First-principles data

RbCuMnSe2 (space group I-4m2) | DFT-r2SCAN | D_calc: 5.00 g/cc | energy above the convex hull of competing phases: -17 meV per atom | cohesive energy per atom: 3.55 eV atom⁻¹
iron(II) oxide (space group C2/c) | r2SCAN+U | maximum atomic magnetic moment μ_max: 3.39 Bohr magnetons | μ_0M: 0.00 T | energy change from FM to the most stable non-FM ordering: -52 meV per magnetic atom [experiment: FeO (Fm-3m): ordered moment = 4.03 μB (for Fe, for the composition Fe₀.₉₉O, at 8 K, by neutron diffraction, on a powder)]
beta-TaON (space group P21/c) | DFT-PBE | net magnetization: 0.0 μ_B/atom
HgPdI3 (space group P-1) | DFT-HSE06 | calculated min. direct gap: 1.25 eV
Cs4PdPb4 (space group I-4) | DFT-r2SCAN | atomic volume: 52 A^3/atom
Pt2Te3 (space group R-3m), wavelength: 633, thickness: 10 | r2SCAN, for the best-conducting or the mean polarisation | energy of the first plasmon for the polarisation of highest conductivity or averaged over polarisations: 19.36 eV
LiSnTeI (space group P4/mmm), gap: HSE06, wavelength: 589, thickness: 500 | r2SCAN+rVV10 | calculated Kane energy parameter of the lowest vertical band-to-band transition: 2.28 eV
TlIBr (space group I4/mmm) | r2SCAN+rVV10 | D_calc: 5.96 g/cc | cohesive energy per atom: 2.39 eV atom⁻¹
LiNdSb2 (space group P4/nmm) | DFT-PBE | atomic volume: 26 A^3/atom
W6Ni8Be15 (space group Fm-3m) | DFT-r2SCAN | net magnetization: 0.0 μ_B/atom
HgIn2O4 (space group Fd-3m) | r2SCAN+rVV10 | calculated min. direct gap: 0.76 eV
lithium calcium silicate (space group I-42m) | r2SCAN+rVV10 | net magnetization: 0.0 μ_B/atom